Q: What does r2SCAN+rVV10 give for Bi2CaSe4 in R-3m?
A: The heat of formation is -0.96 eV per atom.

Q: What does r2SCAN give for HfS2 (hafnium disulfide) in P-3m1?
A: The net magnetization is 0.00 Bohr magnetons per atom.

Q: What does r2SCAN+rVV10 give for LiGeSbTe3 in P1?
A: The density ρ is 5.71 g/cc, the energy relative to competing phases is 24 meV atom⁻¹ and the atomization energy per atom is 3.00 eV per atom.

Task: estimate the r2SCAN result for the (112) surface of Ag4TeS5 in I4/m.
Answer: electron work function 5.35 eV

Q: What does r2SCAN+rVV10 give for Zn2Rh3Ti in Cmmm?
A: The density ρ is 9.98 g/cc, the energy relative to competing phases is -5 meV atom⁻¹, the atomization energy per atom is 5.03 eV per atom and the density of states at the Fermi level is 0.26 per eV per atom.

Q: What does HSE06 give for CsGeIO6 in P312?
A: The theoretical Eg^dir is 4.85 eV, the bandgap calculated with spin–orbit coupling (SOC) is 4.67 eV, the density ρ is 4.70 g/cc and the energy relative to competing phases is 24 meV atom⁻¹.

Q: What does HSE06 with spin-orbit coupling where it matters, at 300 K give for SrBe3O4 in P-62c?
A: The m*_DOS,h (HSE06) is 2.44 m₀.

Q: What does r2SCAN give for Ti3Sc2Ge4 in P21/c?
A: The modulus of rigidity is 78 GPa and the modulus of elasticity in tension is 191 GPa.

Q: What does the study of a defect (r2SCAN, against HSE06's band edges) give for F_i in CdTe (cadmium telluride)?
A: The defect formation energy for a midgap Fermi level, minimized over the allowed atomic chemical potentials is 0.72 eV and the energy to form the interstitial from its elemental reservoir at a mid-gap Fermi level is -2.46 eV.

Task: estimate the r2SCAN result for the (310) surface of Zr5HfSi4 in P4/m.
Answer: surface energy σ 2.17 J m-2

Task: estimate the HSE06 result for palmierite-type Nb2Ba3O8.
Answer: atomic volume 17.5 A^3/atom
As measured, it has a volume of 17.29 Å³/atom (diffraction).

Q: What does r2SCAN+rVV10 give for the (100) surface of Sn5Y12S28 in P1?
A: The surface energy σ is 0.69 J m-2.

Q: What does the study of a defect (r2SCAN, against HSE06's band edges) give for interstitial P in Mg2SnGeN4 in Pmn21?
A: The defect formation energy for a midgap Fermi level, minimized over the allowed atomic chemical potentials is 6.84 eV and the energy to form the interstitial from its elemental reservoir at a mid-gap Fermi level is 3.74 eV.

Task: estimate the r2SCAN result for the (001) surface of Mn4N3 in P4/mmm (remark: on the second side of (001), next to Mn and N).
Answer: activation barrier Ea for dissociative adsorption of H2(g) calculated with the r2SCAN functional 0.873 eV, r²SCAN transition state energy for dissociative chemisorption of H2 0.87 eV and DFT-r2SCAN energy of side-by-side H2 dissociation products 0.72 eV

Task: estimate the r2SCAN result for InCo6Sc12 in Im-3.
Answer: theoretical bandgap 0.00 eV

Q: What does r2SCAN+rVV10 give for MoMg3N4 in Pmn21?
A: The heat of formation is -1.03 eV per atom.